First-principles data

Calculations on NaCu2NbS4 (space group Ama2) with r2SCAN+rVV10 yield a total magnetic moment per atom of 0.00 μB per atom.

Calculations on NiLa4Si5O18 (space group Pm) with DFT-r2SCAN yield a bulk modulus K of 57 GPa.

Calculations on the AlW (001) surface (space group P4/nmm) with RPBE yield a H adsorption energy (RPBE) of 0.134 eV.

With DFT-r2SCAN, we obtain for the AuLaCaSi3 (110) surface (space group Fmmm) a surface energy σ of 1.03 J m-2.

Calculations on AlGa14MnO24 (space group P1) with DFT-r2SCAN (remark: the magnetic order is undecided) yield a total magnetic moment per atom of 0.10 μB per atom.

Calculations on CuPdS2 (space group C2/m) with DFT-r2SCAN yield an atomic volume of 17.6 Å³/atom.

With r2SCAN+rVV10, we obtain for Ta2Se (space group P4/nmm) an ionisation energy of a free-standing layer of 3.73 eV, a work function difference ΔΦ between the two faces of a free-standing layer of 0.00 eV, a computed band gap increase from bulk to freestanding monolayer of 0.00 eV, a 2D magnetization M_2D of a freestanding layer of 0 μB per nm² and an exfoliation energy normalised by in-plane area of 34.3 meV/Å².

Calculations on Ca3Li4Si2N6 (space group C2/m) with DFT-HSE06 yield a computed minimum direct band gap of 3.60 eV.

Calculations on the (001) face of wollastonite (CaSiO3) (space group P-1) with DFT-r2SCAN yield a surface energy σ of 0.78 J m-2.

Calculations on the Mg_i defect in Hf2Lu2O7 (space group C2/m) with the study of a defect (r2SCAN, against HSE06's band edges, with one trapped carrier's self-interaction removed) yield a defect formation energy E_f (E_F at midgap, most favorable chemical potentials) of -1.61 eV and an interstitial formation energy at mid-gap (elemental reference) of -1.88 eV.

Calculations on SnAg2BaS4 (space group I222) with DFT-r2SCAN yield a shear modulus G of 16 GPa and a Young's modulus E of 43 GPa.

Calculations on the (001) surface of Ba3YMg4 (space group P4/mmm) with DFT-r2SCAN yield a surface energy σ of 0.56 J m-2.

Calculations on the antiperovskite InSc3N (100) surface with DFT-r2SCAN (remark: on the Sc2N side of (100), next to Sc) yield a dissociation barrier of adsorbed H2 (r2SCAN) of 0.28 eV, an E_ads(dissociated H2, adjacent fragments, r2SCAN) of -1.65 eV and a r2SCAN TS energy for H2 dissociation relative to the gas-phase molecule and clean surface of -0.07 eV.

Calculations on the PtLaSi2 (150) surface (space group Cmcm) with DFT-r2SCAN yield a surface energy σ of 1.30 J m-2.

With DFT-r2SCAN, we obtain for Lu8Ge3VO20 (space group P1) (remark: the magnetic order is undecided) a total magnetic moment per atom of 0.03 μB per atom.

Calculations on the Zr3YN4 (100) surface (space group Pm-3m) with DFT-r2SCAN (remark: on the ZrN side of (100), O next to Zr, H to N and Zr) yield a dissociation barrier of adsorbed H2O (r2SCAN) of 0.10 eV and a r2SCAN TS energy for H2O dissociation relative to the gas-phase molecule and clean surface of -0.614 eV.

Calculations on Sc2TiNi3 (space group Immm) with DFT-r2SCAN yield a bulk modulus K of 123 GPa.

Experiment gives Bi2Pd (C2/m) a volume of 24.95 Å³/atom (diffraction). Calculations on α-Bi2Pd (space group C2/m) with DFT-PBEsol yield an atomic volume of 24.8 Å³/atom.

Calculations on the Ti2Zr (10-12) surface (space group P6/mmm) with DFT (LDA) yield a work function Φ of 3.90 eV.

With DFT-r2SCAN, we obtain for the BiTi2Zr (110) surface (space group Cmcm) a surface energy σ of 1.02 J m-2.

Calculations on the Rh_Sn defect in Sn2ZnMgAs4 (space group I-4) with the study of a defect (r2SCAN+rVV10, against HSE06's band edges) yield a defect formation energy E_f (E_F at midgap, most favorable chemical potentials) of 2.70 eV.

With r2SCAN+rVV10, we obtain for Cd2CuBSe4 (space group I-4) an E_form of -0.43 eV/atom.

Calculations on Rb2SiAs2 (space group Ibam) with r2SCAN+rVV10, with faces that a learned potential relaxed and DFT didn't yield an energy of formation of a 5 nm nanocrystal based on surface slabs optimised with an ML potential instead of DFT of -0.500 eV/atom.

With DD-r2SCANH with spin-orbit coupling, we obtain for BiBaO2Cl (space group Cmcm) an E_g^dir − E_g (DD-r2SCANH) of 0.03 eV.

Calculations on Ti7Ni16GeO32 (space group P-43m) with DFT-HSE06 yield a mass per unit volume of 5.36 g/cc and a formation energy ΔE_cp relative to the most competing phases of 0 meV/atom.

Calculations on Zn2CaSrAs3 (space group C2/m) with DFT-HSE06 yield a computed minimum direct band gap of 0.87 eV and a computed band gap with SOC of 0.82 eV.

With the study of doping limits (r2SCAN+rVV10, against HSE06's band edges), we obtain for In4Sb3P (space group I-42m) a depth of the n-type pinning level below the bottom of the conduction band of -0.78 eV.

With r2SCAN+rVV10, we obtain for the Ga2Ca5As6 (041) surface (space group Pbam) a surface energy σ of 0.87 J m-2.

Calculations on the (102) surface of CuHgSe2 (space group I-42d) with r2SCAN+rVV10 yield a work function Φ of 5.66 eV.

Calculations on Nb2CuS4 (space group P3m1) with r2SCAN+rVV10 yield a bulk modulus K of 70 GPa.

Calculations on V16SnZr7O56 (space group R-3) with DFT-r2SCAN yield an E_form of -2.82 eV/atom.

Calculations on Cr2Sm2C3 (space group C2/m) with DFT-r2SCAN (remark: 4f moments left out) yield a max. atomic moment of 0.79 Bohr magnetons, a J_s of 0.00 T, an abs(P(E_F)) of 0.00 % and an energy by which FM order is favored over the best competing order of -12 meV per magnetic atom.